First-principles data

formula  symmetry  case  experiment  functional  result
MgSnO₃ (magnesium metastannate)  P2₁/m, #11  -1.6% strain applied along the [010] axis  -  HSE  calculated minimum direct band gap 4.276 eV; E_strained − E_unstrained 2.430 meV per atom; uniaxial stress σ (positive in tension) -3.764 GPa
CuInI4  I-4  -  -  WC  calculated minimum direct band gap 1.230 eV
MgCd₂Se₃  Cmc2₁, #36  (001)-plane biaxial strain: +1%  -  LDA  calculated minimum direct band gap 0.968 eV
Cd₂STe  P3m1, #156  -  -  HSE  calculated minimum direct band gap 0.884 eV
Cs₂MgH₄  I4/mmm, #139  -  -  TASK  calculated minimum direct band gap 5.554 eV
rhombohedral aluminium carbide  R3̄m, #166  +2.4% strain applied along the [112̄0] axis  -  HSE  calculated minimum direct band gap 2.863 eV
SnGe₃S₄  Pm, #6  (001)-plane biaxial strain: +1.2%  Ge0.75Sn0.25S (Pnma): smallest direct gap 1.43 eV (nanostructure, diffuse reflectance)  mBEEF  calculated minimum direct band gap 1.706 eV
Al₅P₃AsSb  R3m, #160  -  -  r²SCAN  calculated minimum direct band gap 1.153 eV
KBa₂BiO₅  Immm, #71  -  -  MN12-SX  calculated minimum direct band gap 3.090 eV
Nb2MoO8  P1  +0.8% biaxial strain in the (001) plane  -  MN12-SX  calculated minimum direct band gap 4.179 eV
Sr₃Ca₃GeO₈  C2/m, #12  +3% biaxial strain parallel to (001), zero out-of-plane strain  -  GGA-PBEsol  calculated minimum direct band gap 2.068 eV
ScGa₂Al₂N₅  R3m, #160  (0001)-plane biaxial strain: -1%  -  GW (G₀W₀@HSE06)  calculated minimum direct band gap 4.202 eV